Computed values

Task: estimate the PBEsol result for Al₃PO₇ (space group R3m).
Answer: elastic tensor component C13 121.3 GPa, elastic tensor component C33 326.2 GPa, elastic tensor component C44 89.97 GPa, Hill-averaged Poisson ratio 0.287, longitudinal wave velocity of the polycrystalline aggregate 9.469 km s⁻¹ and transverse elastic wave velocity in the polycrystal 5.173 km s⁻¹

Task: estimate the PBEsol result for W₄Cr₉ (space group R-3m).
Answer: heat of formation 0.07 eV atom⁻¹

Task: estimate the r²SCAN+D3(BJ) result for ZnTeSe₂ (space group C2/m).
Answer: heat of formation -0.25 eV atom⁻¹

Q: What does BEEF-vdW give for Y4SnN5 (space group I4/m)?
A: The DOS near E_F (about ±0.2 eV) is 0.255 states/eV per atom.

Task: estimate the MGGAC result for V₃Se₂Te₄ (space group P3m1) (treated as non-magnetic).
Answer: DOS near E_F (about ±0.2 eV) 1.135 states/eV per atom

Task: estimate the HSE06 result for BaCa₂Sn₄ (space group Immm).
Answer: heat of formation -0.62 eV atom⁻¹

Q: What does PBEsol+SOC give for Co2Ag3Al3 (space group P4/mmm) (at 7.5 GPa)?
A: The DOS near E_F (about ±0.2 eV) is 0.461 states/eV per atom, the maximum local spin moment is 0.426 μB and the max. abs. orbital moment on a single atom is 0.021 μB.

Task: estimate the r²SCAN+D3(BJ) result for C4H10N12O8 (space group C2/c) (at 6 GPa).
Answer: hole conductivity effective mass (directional harmonic mean) 1.929 mₑ

Task: estimate the MACE-MPA-0 (machine-learned potential) result for CuGa₂Te₄ (space group Fmm2).
Answer: cell volume per atom 30.3 Å^3/atom

Task: estimate the r2SCAN result for Nb4Au (space group Fmmm).
Answer: cell volume per atom 17.8 Å^3/atom

Q: What does PBEsol give for CO₂ (space group Cc)?
A: The cell volume per atom is 7.9 Å^3/atom.
Measurements on CO2 (Pa-3) find a volume of 14.82 Å³/atom (150 K, diffraction).

Q: What does rVV10 give for C₁₀H₁₆N₂O₂ (space group P-1) (under an applied pressure of 0.5 GPa) (remark: doubtful: the cell isn't fully relaxed)?
A: The cell volume per atom is 7.8 Å^3/atom.
Experiment gives C10H16N2O2 (P-1) at ambient pressure a volume of 8.25 Å³/atom (150 K, diffraction).

Task: estimate the PBEsol result for TaFe₆Ga (space group P4/mmm).
Answer: cell volume per atom 12.0 Å^3/atom

Task: estimate the MACE-MPA-0+D3(BJ) (machine-learned potential) result for C₅H₅N₃O (space group P-1) (under an applied pressure of 2 GPa).
Answer: lowest zone-center optical phonon frequency (negative if imaginary) 69.93 cm^-1

Task: estimate the LDA result for CoPt₂ (space group I4/mmm) ((001) biaxial strain, ε = +2%).
Answer: DOS near E_F (about ±0.2 eV) 1.075 states/eV per atom, mean magnitude of the group velocity on the Fermi surface 3.843 10⁵ m/s, spin polarization around the Fermi energy -39.79 % and maximum local spin moment 1.912 μB

Q: What does PBEsol give for Sr₂PtAuIn₁₂ (space group I4/mmm)?
A: The lowest zone-center optical phonon frequency (negative if imaginary) is 32.64 cm^-1.